## HgZn3S3Se (P3m1, trigonal)
optB88-vdW results
remark: doubtful: it includes the strain energy of another functional's geometry
E_f: -0.67 eV per atom

## GdEu2VC7 (Cmcm)
PBE+U results
E_f: 0.17 eV per atom

## NaBiTi2O6 (P4mm, tetragonal)
MACE-MPA-0 (machine-learned potential) results
remark: doubtful: it relaxed to a cell whose proportions differ from the given one's by over 8%
E_f: -2.58 eV per atom

## Hf2CS2 (I4/mmm, tetragonal)
LDA results
remark: doubtful: it includes the strain energy of another functional's geometry
E_f: -0.90 eV per atom

## IrPd2NiSi4 (Pm, monoclinic)
GGA-PBE results
E_f: -0.54 eV per atom

## CuV2Se4 (Fd-3m, cubic)
SevenNet-l3i5 (machine-learned potential) results
remark: not the ground state
E_f: -0.56 eV per atom

## Hg3Bi2 (Pn-3m, cubic)
PET-MAD-S 1.6 (machine-learned potential) results
E_f: 0.27 eV per atom

## CoPtNi2 (Cmmm, orthorhombic)
GGA-PBEsol results
E_f: -0.02 eV per atom

## Co2NiPt (I4/mmm, tetragonal)
rSCAN results
remark: doubtful: it includes the strain energy of another functional's geometry
E_f: -0.10 eV per atom

## Cr2MnAs3 (P-3m1, trigonal)
SevenNet-0 (machine-learned potential) results
E_f: -0.26 eV per atom

## InGa3As2Sb2 (Pm, monoclinic)
SevenNet-0 (machine-learned potential) results
E_f: -0.19 eV per atom

## TaNbSi2C4 (P3m1, trigonal), P3m1 order with 20% unlike pairs
GGA-PBEsol results
E_f: 0.04 eV per atom

## SbBP2 (P-3m1, trigonal)
PBE+D3(BJ) results
E_f: 0.03 eV per atom

## Heusler Co2MnSi (Fm-3m, cubic)
PBE+D2 results
remark: doubtful: it includes the strain energy of another functional's geometry
E_f: -0.44 eV per atom
measured: formation enthalpy -169.6 kJ/mol (powder, 298 K, high-temperature direct synthesis calorimetry)

## BiTiO3 (R3m, rhombohedral)
SevenNet-0 (machine-learned potential) results
E_f: -2.07 eV per atom

## alpha-PbO (P4/nmm, tetragonal)
SevenNet-l3i5 (machine-learned potential) results
remark: doubtful: it includes the strain energy of another functional's geometry
E_f: -1.12 eV per atom
measured: formation enthalpy -217.3 kJ/mol, or -1.126 eV/atom (litharge, 298 K)

## InAlPSb (R3m, rhombohedral)
AM05 results
remark: doubtful: it includes the strain energy of another functional's geometry
E_f: -0.11 eV per atom

## TlInTi2S6 (Pmm2)
GGA-PBEsol results
E_f: -0.76 eV per atom

## Ca2Zn3O5 (R3m, rhombohedral)
LDA results
remark: doubtful: it includes the strain energy of another functional's geometry
E_f: -2.10 eV per atom

## NiCuAl6 (P-6m2, hexagonal)
LDA results
E_f: -0.12 eV per atom

## PbCdSn2S4 (C2/m)
LDA results
E_f: -0.53 eV per atom

## ZrGeH2 (Pmm2, orthorhombic)
PET-OMat-S (machine-learned potential) results
remark: doubtful: it relaxed to a cell whose proportions differ from the given one's by over 8%
E_f: 0.01 eV per atom

## LiLu4AlSe8 (F-43m, cubic)
GGA-PBE results
remark: doubtful: it includes the strain energy of another functional's geometry
E_f: -1.59 eV per atom

## WGa3 (I4/mmm)
MS2 results
remark: doubtful: it includes the strain energy of another functional's geometry
E_f: 0.08 eV per atom

## Sc2AsPO8 (I-4m2, tetragonal)
SevenNet-0+D3(BJ) (machine-learned potential) results
E_f: -2.67 eV per atom

## CoNiSi2Ge2 (R-3m, rhombohedral)
GGA-PBEsol results
E_f: -0.37 eV per atom

## InGaS3 (R3c)
SevenNet-0 (machine-learned potential) results
E_f: -0.48 eV per atom

## InGa2Sb3 (P3m1)
PET-OMat-S (machine-learned potential) results
E_f: -0.11 eV per atom

## Zr2VRu3Si3 (Amm2, orthorhombic)
MACE-MPA-0 (machine-learned potential) results
E_f: -0.81 eV per atom

## ScInS2Se (P2/m, monoclinic)
PET-OMat-S (machine-learned potential) results
E_f: -0.97 eV per atom

## SnReS2Se2 (Cm, monoclinic)
LDA results
remark: doubtful: it includes the strain energy of another functional's geometry
E_f: -0.25 eV per atom

## YSc6AlN8 (Pmm2)
GGA-PBEsol results
remark: doubtful: it includes the strain energy of another functional's geometry
E_f: -2.13 eV per atom